Computed values

| Formula | Space group | System | experimental value | Functional | Result |
|---|---|---|---|---|---|
| Pb5SnS5Te | P3m1, #156 | -2% biaxial strain in the (11-20) plane | - | LAK | theoretical min. direct gap 0.584 eV |
| rutile HfO2 | - | +1% biaxial strain in the (001) plane | unstrained HfO2 (phase not stated): smallest direct gap = 5.9 eV | HSE06 | theoretical min. direct gap 5.537 eV |
| cubic antiperovskite Ca3GeO | Pm-3m | +1.5% uniaxial strain along [001], other dimensions held | unstrained Ca3GeO (Imma): band gap = 0.8 eV (powder, diffuse reflectance) | HSE06 | theoretical min. direct gap 0.445 eV; strain-induced change in total energy 1.908 meV atom⁻¹; longitudinal stress in uniaxial tension (+) or compression (−) 1.900 GPa |
| 2-MnP4 | - | +2% biaxial strain in the (010) plane, other dimensions held | unstrained MnP4 (monoclinic 8-layer (8L), C2/c): band gap = 0.28 eV (single crystal, thermal gap, twice the resistivity activation energy, resistivity vs temperature) | DD-RSH-CAM | theoretical min. direct gap 2.067 eV |
| MgGeN2 | R3m, #160 | +1% biaxial strain in the (10-10) plane | MgGeN2 (Pna21): band gap = 4.28 eV (film, optical transmittance) | N12-SX | theoretical min. direct gap 1.596 eV |
| Ga4AlAs3N2 | C2 | - | - | HISS | theoretical min. direct gap 2.057 eV |
| SrC2-I | - | +2.4% biaxial strain in the (110) plane, other dimensions held | - | PBEsol0 | theoretical min. direct gap 4.460 eV |
| Ba2ScTaO6 | Fm-3m | on the lattice of Ba2FeTaO6 | unstrained Ba2ScTaO6 (Fm-3m): band gap = 4.66 eV (powder, diffuse reflectance) | r2SCAN | theoretical min. direct gap 3.729 eV |
| ordered CuScSe0.5S0.5Te | C2, #5 | on the lattice of Cu2Ga2SeSTe2 | - | PBEsol | theoretical min. direct gap 1.015 eV |
| Au4H4SeS3 | Cm, #8 | -1.6% biaxial strain in the (100) plane | - | ωB97X | theoretical min. direct gap 6.336 eV |
| Rb2TlPO4 | Imm2 | - | - | DD-r2SCANH | theoretical min. direct gap 6.815 eV |
| GeAlSbSe | P3m1 | - | - | HSE06+D3(BJ) | theoretical min. direct gap 1.107 eV; harmonic average of the effective mass of holes over crystal directions 0.258 m0 |
| ordered Hf0.5Zr0.5GeO4 | I-4, #82 | - | - | HSE12s | theoretical min. direct gap 6.482 eV |
| TlPbFCl2 | P21/m | - | - | SCAN | theoretical min. direct gap 3.618 eV |
| ordered AgGaSe0.5S0.5Te | C2, #5 | +1% biaxial strain in the (001) plane | - | PBE0+SOC | theoretical min. direct gap 1.853 eV; strain-induced change in total energy 1.217 meV atom⁻¹; average in-plane normal stress (+ tensile, − compressive) 0.727 GPa |
| 2H-WSe2 | P63/mmc | -3% uniaxial strain along [0001], other dimensions held | unstrained WSe2 (P63/mmc): smallest direct gap = 1.62 eV (300 K, piezoreflectance) | HSE06+D3(BJ) | theoretical min. direct gap 1.895 eV |